| Crystal | Space group | Method | Calculated minimum direct band gap [eV] | observed |
|---|---|---|---|---|
| HgBrI | P-4m2, tetragonal | LDA | 0.896 | HgBrI (alloy, Cmc21): band gap = 2.7 eV (approximate absorption edge from UV-vis diffuse reflectance) |